Crystal & Space group & Functional & Result & experiment \\
\hline
half-Heusler ScPtSb & F-43m & DD-r2SCANH with spin-orbit coupling & calculated bandgap 0.89 eV & - \\
tetragonal SiS$_{2}$ & No. 122 & r2SCAN+rVV10 & magnetic moment per atom 0.00 μB/atom & - \\
Si2P4O3F2 & P21 & r2SCAN+rVV10 & magnetic moment per atom 0.00 μB/atom & - \\
CrVO4-type GaPO$_{4}$ & - & HSE & calculated minimum direct band gap 5.56 eV; density 4.38 g/cm^3; energy relative to competing phases 74 meV atom⁻¹ & GaPO4 (P3121): band gap = 7.1 eV; GaPO4 (trigonal, P3121): density = 3.567 g/cm³ \\